Ti3IrSi4 (Pm), +0.8% biaxial strain in the (001) plane by r2SCAN -> average volume per atom 14.5 A^3/atom
indium lithium oxide InLiO (C2/m, no. 12), at 8 GPa by rev-vdW-DF2 -> average volume per atom 15.0 A^3/atom
paraelectric NbLiO₃ by PBEsol (remark: doubtful: it includes the strain energy of another functional's geometry) -> E_f -2.62 eV atom⁻¹ [measured: NbLiO3 (R3c): formation enthalpy -1338 kJ/mol]
Heusler MnCo₂Si (Fm-3m, no. 225), on the lattice of Co2MnGa by PBE -> calculated VBM–CBM gap 0.00 eV [measured: unstrained MnCo2Si (full-Heusler, Fm-3m): band gap 0 eV (metallic, no gap)]
Al₃Fe₃Se₄O₄ (R3m, no. 160) by PBE -> density of states N(E) averaged over approximately EF ± 0.4 eV 0.390 states/eV per atom, spin polarisation in the vicinity of the Fermi level -17.65 %, largest single-site spin moment (m_max) 2.865 μB
Bi2Te3 (R-3m) by LDA -> average volume per atom 33.2 A^3/atom [measured: volume 33.87 Å³/atom (diffraction)]
CoPd3Cu2Sn6 (P-3m1), -2% uniaxial strain along [0001] by r2SCAN (remark: doubtful: the average over energy may be far from the value at the Fermi level itself, and can even change the other way) -> density of states N(E) averaged over approximately EF ± 0.4 eV 0.478 states/eV per atom
indium gallium aluminum nitride InGa₃AlN₅ (Imm2, no. 44) by PBE -> E_f -0.50 eV atom⁻¹
lutetium bismuth nitride LuBi₂N₃ (Immm, no. 71) by PBE (remark: doubtful: the gap is so narrow that the bands may be crossed or inverted) -> calculated VBM–CBM gap 0.04 eV
orthorhombic NiGe by SCAN -> density of states N(E) averaged over approximately EF ± 0.2 eV 0.304 states/eV per atom
2H-WSe₂ by GW (G0W0@PBE) (remark: doubtful) -> calculated min. direct gap 2.182 eV [measured: smallest direct gap 1.69 eV (as the energy of the A exciton, extrapolated to 0 K, by reflectance contrast spectroscopy, on a flake 20 nm thick)]
Na₂KAsO₄ (I-42m, no. 121), on the lattice of KAg2AsO4 by SevenNet-l3i5 (machine-learned potential) -> elastic stiffness coefficient c44 21.23 GPa, νH 0.257, polycrystalline P-wave velocity 4.581 km/s, transverse elastic wave velocity in the polycrystal 2.620 km/s, elastic Debye temperature θD 342.3 K
ordered In₀.₄Al₀.₆As (R3m, no. 160) by GW (G0W0@PBE) -> calculated min. direct gap 1.548 eV
TlAl2CAs (P4mm) by rev-vdW-DF2 (remark: without LO-TO splitting) -> highest phonon wavenumber at q = 0 (without LO–TO splitting) 583 1/cm
corundum V2O3 (R-3c), at 15 GPa by PBE+rVV10L+U (remark: doubtful: differences from other cells or methods may come from unequal k-meshes, smearings or other settings) -> largest single-site spin moment (m_max) 1.926 μB [measured: V2O3 (R-3c) at ambient pressure: ordered moment 1.2 μB (for V)]
NbV₅C₃N₃ (P3m1, no. 156) by MACE-MPA-0 (machine-learned potential) -> polycrystalline shear modulus in the Voigt-Reuss-Hill approximation 103.8 GPa, isotropic Young's modulus in the Voigt–Reuss–Hill (VRH) scheme 279.7 GPa, elastic stiffness coefficient c11 442.8 GPa, elastic stiffness coefficient c12 229.3 GPa, elastic stiffness coefficient c13 228.9 GPa, elastic stiffness coefficient c33 486.9 GPa
γ-Si₃N₄ (Fd-3m, no. 227) by PBE -> static εr 12.8 [measured: Si3N4 (amorphous): static permittivity 7.5]
rock-salt KCl by r2SCAN+rVV10 -> calculated VBM–CBM gap 5.83 eV [measured: band gap 8.1 eV (threshold of recombination-luminescence excitation)]
titanium ruthenium oxide TiRuO₃ (R3c, no. 161) by SCAN -> calculated min. direct gap 0.616 eV
MoP (P-6m2) by WC -> density of states N(E) averaged over approximately EF ± 0.2 eV 0.387 states/eV per atom, avg. Fermi velocity vF 6.258 10⁵ m/s, direction-averaged ωp 5.536 eV, free-carrier plasma energy in the ab plane 5.234 eV, Drude plasma frequency for light polarized along c 6.095 eV, (ρλ)_avg over directions 11.06 10⁻¹⁶ Ω m²
HfVSSe₃ (P3m1, no. 156), spins ferromagnetic by PBE+D3(BJ) -> E_f -1.05 eV atom⁻¹
HfFe6Ge6-type Sn₆Mn₆Lu by r2SCAN -> density of states N(E) averaged over approximately EF ± 0.4 eV 0.675 states/eV per atom, spin polarisation in the vicinity of the Fermi level -33.51 %, largest single-site spin moment (m_max) 3.182 μB [measured: ordered moment 2.15 μB (for Mn, 2 K, neutron diffraction)]
V3Mn (Cmmm) by PBE -> average volume per atom 12.6 A^3/atom
yttrium scandium aluminum nitride Y₂Sc₂AlN₅ (Cm, no. 8), -3.6% uniaxial strain along [100] by PBEsol -> average volume per atom 11.9 A^3/atom
lithium scandium sulfide LiScS₂ (R-3m, no. 166), -3% biaxial strain in the (0001) plane, other dimensions held by WC -> calculated min. direct gap 2.315 eV
wurtzite SnC (P63mc), -0.75% biaxial strain in the (0001) plane by PBE (remark: doubtful) -> orientationally averaged electronic relative permittivity εr,∞ 10.09
B2 CdTm by MACE-MPA-0 (machine-learned potential) (remark: without LO-TO splitting) -> highest phonon wavenumber at q = 0 (without LO–TO splitting) 101 1/cm
ordered TaW₀.₅Mo₁.₅ (Amm2, no. 38) by r2SCAN -> density of states N(E) averaged over approximately EF ± 0.2 eV 0.478 states/eV per atom
MoSSe, two-dimensional (2D) nanosheet by PBE (remark: doubtful) -> E_vac − E_CBM 3.56 eV
CsCl-type FeV by r2SCAN (remark: doubtful) -> average volume per atom 13.0 A^3/atom [measured: volume 12.32 Å³/atom (diffraction)]
Sb4S3SeTe2, sheet, +1% uniaxial strain along a shortest lattice vector by LDA -> calculated VBM–CBM gap 0.60 eV
ordered Sn₀.₅Ge₀.₅P (R3m, no. 160) by optB86b-vdW (remark: doubtful) -> directionally averaged hole effective mass (harmonic mean) 0.398 m₀